First-principles data

We ran PBEsol on Cr6ZnGeC2 in P4/mmm and found that its average DOS within approximately ±0.2 eV of the Fermi level is 1.012 states/eV per atom.
We ran PBE on Pt3Zn3Sn2 in P-6m2 and found that its average DOS within approximately ±0.2 eV of the Fermi level is 0.340 states/eV per atom.
We ran PBE on MgCdZnTe3 in P3m1 and found that its average DOS within approximately ±0.2 eV of the Fermi level is 0.335 states/eV per atom.
We ran PBEsol on Ca2GaPb in Amm2 and found that its average DOS within approximately ±0.2 eV of the Fermi level is 0.334 states/eV per atom and its mean carrier speed at the Fermi energy is 4.356 10⁵ m/s.
When Na2Cl3 in R-3c is calculated with PBE+D3(BJ), the average DOS within approximately ±0.2 eV of the Fermi level is 0.780 states/eV per atom.
We ran r²SCAN on MnFeO3 in R3c (pressure: 3 GPa) and found that its average DOS within approximately ±0.2 eV of the Fermi level is 0.559 states/eV per atom, its electron spin polarization in an energy window around E_F is -31.50 % and its maximum atom-resolved spin moment is 3.956 Bohr magnetons.
When 1T-titanium diselenide ((0001) biaxial strain, ε = -2.4%) is calculated with PBE+D3(BJ), the average DOS within approximately ±0.2 eV of the Fermi level is 0.334 states/eV per atom, the mean carrier speed at the Fermi energy is 4.641 10⁵ m/s, the E_strain is 10.71 meV/atom and the average of the two in-plane principal stresses (tension taken as positive) is -3.382 GPa.
We ran r²SCAN on PbFeO3 in Pm-3m and found that its average DOS within approximately ±0.2 eV of the Fermi level is 0.184 states/eV per atom, its electron spin polarization in an energy window around E_F is 12.50 % and its maximum atom-resolved spin moment is 3.351 Bohr magnetons. In the lab, PbFeO3 (charge-ordered orthorhombic perovskite superstructure, Cmcm) shows an ordered moment of 3.8 μB (for Fe, 2 K, neutron powder diffraction).
When SnTi2CGe2 in P3m1 is calculated with rev-vdW-DF2, the average DOS within approximately ±0.2 eV of the Fermi level is 0.564 states/eV per atom.
We ran LDA on TiIrO4 in Cmmm (+2% uniaxial strain along [001], other dimensions held) and found that its average DOS within approximately ±0.2 eV of the Fermi level is 0.376 states/eV per atom.
When PtTl4 in Im-3m (pressure: 1 GPa) is calculated with r²SCAN, the average DOS within approximately ±0.2 eV of the Fermi level is 0.611 states/eV per atom.
We ran r²SCAN+rVV10 on W6Ag in Fmmm ((100) biaxial strain, ε = +1.6%) and found that its average DOS within approximately ±0.2 eV of the Fermi level is 0.501 states/eV per atom.
When MnFeCo6 in Fm-3m is calculated with PBE (remark: doubtful), the average DOS within approximately ±0.2 eV of the Fermi level is 1.433 states/eV per atom and the electron spin polarization in an energy window around E_F is -20.89 %.
We ran WC on Cu2Co2PAs in P4mm and found that its average DOS within approximately ±0.2 eV of the Fermi level is 0.628 states/eV per atom.
We ran PBEsol on FePtNi2 in F-43m (remark: doubtful: a missing or small moment may come from starting with too little spin, or none) and found that its average DOS within approximately ±0.2 eV of the Fermi level is 2.496 states/eV per atom and its mean carrier speed at the Fermi energy is 1.476 10⁵ m/s.
When AgCuZn2 in P4/mmm (+1.5% strain applied along the [110] axis) is calculated with PBEsol, the average DOS within approximately ±0.2 eV of the Fermi level is 0.241 states/eV per atom, the mean carrier speed at the Fermi energy is 12.30 10⁵ m/s, the E_strain is 0.827 meV/atom and the uniaxial stress (tension positive) is 1.397 GPa.
When SrCaFeNbO6 in F-43m (pressure: 20 GPa) is calculated with PBE (remark: doubtful), the average DOS within approximately ±0.2 eV of the Fermi level is 0.349 states/eV per atom, the electron spin polarization in an energy window around E_F is -100 % and the maximum atom-resolved spin moment is 0.909 Bohr magnetons.
When hexagonal close-packed magnesium (pressure: 1 GPa) is calculated with r²SCAN, the average DOS within approximately ±0.2 eV of the Fermi level is 0.378 states/eV per atom, the ħω_p (directional average) is 7.393 eV, the in-plane Drude plasma frequency is 7.168 eV, the Drude plasma frequency for light polarized along c is 7.824 eV, the orientation-averaged ρλ product is 10.39 10⁻¹⁶ Ω m² and the basal-plane ρλ is 10.86 10⁻¹⁶ Ω m².
We ran PBE+D3(BJ) on TaSnS2Se2 in P3m1 and found that its average DOS within approximately ±0.2 eV of the Fermi level is 0.338 states/eV per atom.
When Mg4PbSi in R3m is calculated with vdW-DF-cx, the average DOS within approximately ±0.2 eV of the Fermi level is 0.335 states/eV per atom.
When InGaSbBi in R3m ((10-10) biaxial strain, ε = +3%) is calculated with PBEsol, the average DOS within approximately ±0.2 eV of the Fermi level is 0.126 states/eV per atom, the E_strain is 12.16 meV/atom and the average of the two in-plane principal stresses (tension taken as positive) is 1.958 GPa.
We ran PBE on fct iron platinum and found that its average DOS within approximately ±0.2 eV of the Fermi level is 0.668 states/eV per atom, its mean carrier speed at the Fermi energy is 5.046 10⁵ m/s, its electron spin polarization in an energy window around E_F is -41.39 %, its maximum atom-resolved spin moment is 2.928 Bohr magnetons, its ħω_p (directional average) is 6.513 eV and its in-plane Drude plasma frequency is 6.758 eV. As measured, it has an ordered moment of 2.8 μB (for Fe, by neutron diffraction, on a bulk sample).
We ran LDA on α-zirconium in P63/mmc (pressure: 8 GPa) and found that its average DOS within approximately ±0.2 eV of the Fermi level is 1.017 states/eV per atom and its mean carrier speed at the Fermi energy is 3.864 10⁵ m/s.
When CaCu5-type lanthanum pentanickel ((0001) biaxial strain, ε = +1.6%) is calculated with r²SCAN, the average DOS within approximately ±0.2 eV of the Fermi level is 0.713 states/eV per atom, the electron spin polarization in an energy window around E_F is -55.96 % and the maximum atom-resolved spin moment is 0.437 Bohr magnetons.